{"compound": "LaCO", "space_group": "C2/m", "method": "DFT (PBEsol)", "calculated electronic band gap [eV]": 2.88}
{"compound": "Cd4HgS4Se", "space_group": "R3m", "system": "(11-20) surface, 8.3 Å film", "method": "HSE06 hybrid DFT", "calculated electronic band gap [eV]": 2.26}
{"compound": "Ga₂Al₂N₃P", "space_group": "R3m", "system": "(112̄0) face, thickness t = 6.5 Å", "method": "HSE06 hybrid DFT", "calculated electronic band gap [eV]": 1.96}
{"compound": "Zr₃Ti₂S₁₀", "space_group": "C2/m", "system": "2D form, thickness 1 layer", "method": "HSE06+D3(BJ)", "calculated electronic band gap [eV]": 1.45}
{"compound": "Mo₂V₃Co", "space_group": "R3̄m", "method": "LDA (VWN)", "calculated electronic band gap [eV]": 0.00}
{"compound": "PtCu2", "space_group": "I41/amd", "method": "vdW-DF3-opt2", "calculated electronic band gap [eV]": 0.00}
{"compound": "Pt2Sn", "space_group": "I4/mmm", "system": "(100) surface, 3.9 Å film", "method": "HSE06 hybrid DFT", "calculated electronic band gap [eV]": 0.00}
{"compound": "Zr₅FeZn₄", "space_group": "P4/mmm", "method": "r²SCAN+rVV10", "calculated electronic band gap [eV]": 0.00}
{"compound": "CaNi₂P₄", "space_group": "Fddd", "system": "(100) face, thickness t = 5.1 Å", "method": "HISS", "calculated electronic band gap [eV]": 0.00}
{"compound": "zinc-blende AlP", "method": "PBEsol+D3(BJ)", "calculated electronic band gap [eV]": 1.41, "experiment": "band gap = 2.45 eV (zincblende, 298 K, indirect)"}
{"compound": "Cs₄ZnAs₂", "space_group": "R3̄m", "system": "(112̄0) face, thickness t = 12.3 Å", "method": "r2SCAN meta-GGA", "calculated electronic band gap [eV]": 0.79}
{"compound": "Sc2Se3", "space_group": "R-3m", "method": "HSE06+D3", "calculated electronic band gap [eV]": 2.11, "experiment": "Sc2Se3 (Fddd): band gap = 2.13 eV"}
{"compound": "SrZnGa", "space_group": "P63/mmc", "system": "(11-20) surface, 4.5 Å film", "method": "r²SCAN+SOC", "calculated electronic band gap [eV]": 0.00}
{"compound": "Pb5STe4", "space_group": "C2/m", "method": "HSEsol+SOC", "calculated electronic band gap [eV]": 0.17}
{"compound": "Cd₃S₂Te", "space_group": "P3m1", "system": "(112̄0) face, thickness t = 10.7 Å", "method": "HISS+SOC", "calculated electronic band gap [eV]": 2.12}
{"compound": "geikielite (MgTiO3)", "space_group": "R-3", "system": "(10-11) surface, 4.2 Å film", "method": "HSE06 hybrid DFT", "calculated electronic band gap [eV]": 5.11, "experiment": "bulk MgTiO3 (R-3): band gap = 3.7 eV (298 K)"}
{"compound": "TiIrAl₂", "space_group": "I4̄m2", "system": "(100) face, thickness t = 7.8 Å", "method": "HSE06 hybrid DFT", "calculated electronic band gap [eV]": 0.00}
{"compound": "YGa₄", "space_group": "Imma", "system": "(100) face, thickness t = 6.6 Å", "method": "HSE06 hybrid DFT", "calculated electronic band gap [eV]": 0.00}
{"compound": "TiCuSb", "space_group": "I4/mmm", "system": "(001) surface, 13.4 Å film", "method": "HSE06 hybrid DFT", "calculated electronic band gap [eV]": 0.00}
{"compound": "GeSe", "space_group": "R-3m", "method": "HSE06 hybrid DFT", "calculated electronic band gap [eV]": 0.22, "experiment": "GeSe (orthorhombic distorted rocksalt, Pnma): band gap = 1.1 eV"}
{"compound": "TaRh₂", "space_group": "Cmcm", "system": "(001) face, thickness t = 9.7 Å", "method": "r²SCAN+D3(BJ)-ATM+SOC", "calculated electronic band gap [eV]": 0.00}
{"compound": "SnSeTe", "space_group": "C2/m", "system": "(110) face, thickness t = 3.8 Å", "method": "HSE12s+SOC", "calculated electronic band gap [eV]": 1.74}
{"compound": "Pb₂Ge₈SeS₃Te₆", "space_group": "Cm", "method": "HSE06 hybrid DFT", "calculated electronic band gap [eV]": 0.78}
{"compound": "Y2PtTe", "space_group": "R-3m", "system": "(11-20) surface, 10.2 Å film", "method": "r²SCAN+SOC", "calculated electronic band gap [eV]": 0.00}
{"compound": "LaOBr", "space_group": "P4/nmm", "system": "(101) face, thickness t = 14.3 Å", "method": "DFT (PBEsol)", "remark": "doubtful: two programs disagree under PBEsol", "calculated electronic band gap [eV]": 3.24, "experiment": "bulk LaOBr (P4/nmm): band gap = 5.35 eV (powder, diffuse reflectance)"}
{"compound": "Mg₃ZnHgSTe₄", "space_group": "Cm", "method": "M06-SX", "calculated electronic band gap [eV]": 1.10}
{"compound": "HfTaTeSSe₂", "space_group": "C2/m", "method": "HSE06+D3(BJ)", "calculated electronic band gap [eV]": 0.00}
{"compound": "Ti₄VGa₃", "space_group": "I4/mcm", "method": "r2SCAN meta-GGA", "remark": "doubtful", "calculated electronic band gap [eV]": 0.00}
{"compound": "MgTiN2", "space_group": "R-3m", "system": "(11-20) surface, 4.5 Å film", "method": "HSE06 hybrid DFT", "calculated electronic band gap [eV]": 1.07}
{"compound": "BeZnS₂", "system": "(112̄0)-oriented slab, ~7 Å slab cut parallel to {110} of the cubic parent structure, with O occupying the outermost S sites", "method": "HSE06 hybrid DFT", "calculated electronic band gap [eV]": 3.84}
{"compound": "Nb₂In₅", "system": "(100)-oriented slab, around 10 Å in thickness", "method": "r2SCAN meta-GGA", "calculated electronic band gap [eV]": 0.00}
{"compound": "ZrRuFeSn", "space_group": "F4̄3m", "system": "(110) face, thickness t = 8.9 Å", "method": "DFT (PBEsol)", "calculated electronic band gap [eV]": 0.00}